crystal & symmetry & functional & remark & ΔH$_{f}$ [eV per atom] & experiment \\
\hline
cesium lithium chloride CsLiCl$_{2}$ & P4/nmm & PET-OMat-S (machine-learned potential) & - & -2.05 & - \\
Mo$_{3}$Se$_{5}$S & Cm & LDA & - & -0.75 & - \\
PtPd$_{3}$GeSi$_{3}$ & Pm & PET-MAD-S 1.6 (machine-learned potential) & - & -0.53 & - \\
TaGaAs & C2 & LDA & doubtful: it includes the strain energy of another functional's geometry & -0.27 & - \\
V2Al5 & P4/mbm & PET-MAD-S 1.6 (machine-learned potential) & - & -0.23 & - \\
Pb2ZrTiO6 & Pmm2 & GGA-PBE & - & -2.41 & - \\
HfN (hafnium nitride) & P6$_{3}$/mmc & GGA-PBE & - & -1.73 & HfN (NaCl type, Fm-3m): formation enthalpy = -369.4 kJ/mol, or -1.914 eV/atom \\
Sn$_{2}$KAsBr$_{2}$ & P-6m2 & GGA-PBE & doubtful: it includes the strain energy of another functional's geometry & -0.76 & - \\
SnSiC2 & P63mc & PBE+D3(BJ) & doubtful: it includes the strain energy of another functional's geometry & 0.37 & - \\
Sn$_{3}$Si$_{2}$CGe$_{4}$ & Imm2 & r²SCAN & doubtful: it includes the strain energy of another functional's geometry & 0.19 & - \\
NiPdGeSi & Pmn2$_{1}$ & r²SCAN & - & -0.37 & - \\
titanium niobium vanadium silicide Ti$_{2}$NbVSi$_{8}$ & C222 & PET-OMAD-S (machine-learned potential) & - & -0.64 & - \\
Rh2O3(II)-type indium oxide & - & PBE+D3(BJ) & doubtful: it includes the strain energy of another functional's geometry & -1.60 & In2O3 (Ia-3): formation enthalpy = -925.8 kJ/mol (298 K, Kubaschewski thermochemical tables) \\
ReMoS$_{2}$Te$_{2}$ & Imm2 & MACE-MPA-0 (machine-learned potential) & - & -0.52 & - \\
SnTiGeSiO$_{8}$ & P1 & r²SCAN & - & -2.34 & - \\
In$_{2}$SnGeO$_{6}$ & R3 & LDA & doubtful: it includes the strain energy of another functional's geometry & -1.74 & - \\